Simulation summary

[r2SCAN meta-GGA] FeNb₄P (I422, #97): formation energy = -0.49 eV per atom
[r2SCAN meta-GGA] MoScSi (Pnma, #62): formation energy = -0.66 eV per atom
[rev-vdW-DF2] mitrofanovite Pt3Te4 (R-3m): formation energy = -0.36 eV per atom
[r2SCAN meta-GGA] Co₂Fe₃Ti₄Mg (R3̄m, #166), spin polarization neglected: formation energy = -0.17 eV per atom
[r2SCAN meta-GGA] α-GeTe (R3m): formation energy = -0.03 eV per atom; vs observed: formation enthalpy = -49.6 kJ/mol (at 298 K)
[r2SCAN meta-GGA] AlGd₃O₆ (Cmc2₁, #36): formation energy = -3.65 eV per atom
[r2SCAN meta-GGA] Zn₂Au₄Sc₃ (I4/mmm, #139): formation energy = -0.70 eV per atom
[r2SCAN meta-GGA] Pb₃Gd₅ (P6₃/mcm, #193): formation energy = -0.70 eV per atom
[r2SCAN meta-GGA] CaAl₂O₄ (monocalcium aluminate) (P2₁/m, #11): formation energy = -3.33 eV per atom; vs observed: CaAl2O4 (P21/c): formation enthalpy = -3.47 eV/atom (298 K)
[r2SCAN meta-GGA] Zr3S4 (Cmmm): formation energy = -1.81 eV per atom
[rev-vdW-DF2] PdLaSb₂ (P4/nmm, #129): formation energy = -0.89 eV per atom
[r2SCAN+U] thallium jarosite (TlFe₃S₂O₁₄H₆): formation energy = -1.46 eV per atom